Simulation summary

Q: What does r2SCAN give for K14Ba2O9 (P-3)?
A: The formation energy is -1.41 eV/atom.

Task: estimate the r2SCAN result for tetragonal GaZn2Pt4Hf (No. 123).
Answer: electrons per atom (filled shells, Ga 4s) 1.2, band centre from the Fermi level (filled shells, Ga 4s) -7.93 eV, electrons per atom (filled shells, Ga 4p) 2.6 and band centre from the Fermi level (filled shells, Ga 4p) -4.77 eV

Q: What does r2SCAN give for monoclinic Au3AgBa4 (No. 6)?
A: The formation energy is -0.66 eV/atom.

Task: estimate the r2SCAN result for tetragonal RePr2O5 (No. 87).
Answer: volume 14.7 Å³/atom

Task: estimate the r2SCAN+rVV10 result for hexagonal K3Sb (No. 194).
Answer: volume 42.0 Å³/atom
Experiment gives K3Sb (P63/mmc) a volume of 42.02 Å³/atom (diffraction).

Task: estimate the r2SCAN+U result for rhombohedral Pu7GeBr12 (No. 148).
Answer: magnetisation 0.64 T and spin polarisation at Fermi level 100 %

Q: What does r2SCAN+rVV10 give for Rb3KCdCl6 (R-3c)?
A: The hole mass (in the ab plane) is 6.5 m_e and the hole mass (along c) is 8.5 m_e.

Task: estimate the r2SCAN result for monoclinic Zn3P2O8 (No. 14).
Answer: energy above hull 8 meV/atom, cohesive energy 4.73 eV/atom and density 4.42 g/cm³
As measured, Zn3P2O8 (phase not stated) has a density of 3.83 g/cm³.

Q: What does r2SCAN give for hexagonal Co2Mg (No. 194)?
A: The magnetisation is 0.94 T and the spin polarisation at Fermi level is -48 %.

Task: estimate the r2SCAN+U+rVV10 result for triclinic CoTlCl4 (No. 2).
Answer: volume 27.8 Å³/atom

Task: estimate the HSE06 result for FrGdW2O8 (C2/c).
Answer: calculated least direct gap 4.91 eV and calculated band gap with spin-orbit coupling 4.80 eV

Q: What does HSE06 give for monoclinic Ti9La4Si4O30 (No. 12)?
A: The calculated band gap is 0.00 eV.